Calculated properties

Formula	Space group	System	Functional	Remark	Cell volume per atom [Å3/atom]	lab value
tetragonal ScTiCu$_4$In$_2$	I4mm, No. 107	-	SevenNet-l3i5 (machine-learned potential)	-	16.4	-
rhombohedral Fe$_6$IrAl	R$\bar{3}$m, No. 166	-	PET-OMat-S (machine-learned potential)	-	12.3	-
monoclinic C$_6$H$_7$NSe$_3$	P2$_1$/m, No. 11	-	HSE06+D3	-	13.6	-
orthorhombic CoNi$_4$Au$_3$	Cmmm, No. 65	-	DFT (PBEsol)	-	12.9	-
triclinic ordered SiS$_{1.5}$Se$_{0.5}$	P$\bar{1}$, No. 2	P$\bar{1}$ ordered phase, 0% dissimilar pairs	rev-vdW-DF2	-	25.0	-
monoclinic CdClI	C2/m, No. 12	-	rev-vdW-DF2	-	30.6	-
hexagonal-diamond germanium	-	(11$\bar{2}$0) biaxial strain, ε = +4.5%	DFT (r2SCAN)	-	24.6	unstrained Ge (Fd-3m): volume = 22.63 Å³/atom (298 K, diffraction)
monoclinic Si$_7$C	Pm, No. 6	at a pressure of 2.5 GPa	GFN1-xTB (tight binding)	-	18.5	-
Bi2In2Sb2Se9	C2/m	-	r2SCAN+D3(BJ)	-	27.3	-
tetragonal GeSe$_2$ (germanium diselenide)	I$\bar{4}$2d, No. 122	(001) biaxial strain, ε = +2.4%	PET-OMat-S (machine-learned potential)	-	30.6	-
rock-salt YN	Fm-3m	-	DFT (r2SCAN)	-	14.7	volume = 14.50 Å³/atom (diffraction)
rhombohedral TiNi (nitinol)	R$\bar{3}$m, No. 166	-	DFT (PBEsol)	doubtful: it relaxed to a cell whose proportions differ from the given one's by over 8%	13.3	TiNi (P21/m): volume = 13.69 Å³/atom (diffraction)
tetragonal UNi$_2$P$_2$	P4/nmm, No. 129	-	hybrid DFT (HSE06)	doubtful	14.3	-
monoclinic Zr$_2$InTe$_4$	P2/m, No. 10	-	hybrid DFT (HSE06)	-	33.9	-
tetragonal Ca$_2$Au$_5$Al$_2$	P4/mmm, No. 123	(100) biaxial strain, ε = -1%	BLYP	-	22.3	-
Bi4Se3Te3	R3m	+2.4% uniaxial strain along [11-20]	rev-vdW-DF2	-	32.0	-
orthorhombic Hf$_2$OF$_5$	Immm, No. 71	-	WC	-	17.0	-
tetragonal Sr$_5$Bi$_2$OS	P4/mmm, No. 123	-	DFT (PBEsol)	-	30.7	-
rhombohedral Lu$_2$NO	R$\bar{3}$m, No. 166	-	SevenNet-l3i5 (machine-learned potential)	-	13.0	-
Sn2Ge3Se5	Immm	+3% biaxial strain in the (001) plane	PET-MAD-S 1.6 (machine-learned potential)	-	25.3	-
tetragonal spinel ZnV$_2$O$_4$	-	(001) biaxial strain, ε = +2%	DFT (PBEsol)	-	10.4	unstrained ZnV2O4 (Fd-3m): volume = 10.62 Å³/atom (diffraction)
tetragonal Cr$_5$B$_3$	I4/mcm, No. 140	(001) biaxial strain, ε = +1.5%	SCAN+rVV10	-	9.1	unstrained Cr5B3 (I4/mcm): volume = 9.18 Å³/atom (diffraction)
orthorhombic ordered PtGe$_{0.5}$Si$_{0.5}$	Pmma, No. 51	-	SevenNet-l3i5 (machine-learned potential)	-	15.5	-
C2H6Zn	P21/c	at 2 GPa	r2SCAN+D4	-	8.2	-
tetragonal Ni$_3$Au$_2$Zn$_3$	P$\bar{4}$m2, No. 115	uniaxial strain ε = -1.5% along [001]	revTPSS	-	12.8	-
Sr2AsCl	R-3m	-	DFT (r2SCAN)	-	31.3	-
tetragonal Na$_4$UO$_5$	I4/m, No. 87	uniaxial strain ε = +2.25% along [001]	DFT (r2SCAN)	-	13.1	-
LaPdSn2	P4/nmm	-	DFT (r2SCAN)	-	26.2	-
orthorhombic ordered ZnPbS$_{0.5}$SeTe$_{0.5}$	Amm2, No. 38	-	DFT (PBEsol)	-	29.4	-
trigonal Rb$_2$NaFeH$_6$	P$\bar{3}$m1, No. 164	-	SevenNet-0 (machine-learned potential)	-	16.1	-
C15 NbCo$_2$	-	-	vdW-DF	-	13.1	volume = 12.95 Å³/atom (diffraction)
monoclinic Ba$_3$TaS$_6$	C2/m, No. 12	-	DFT-LDA	-	26.8	-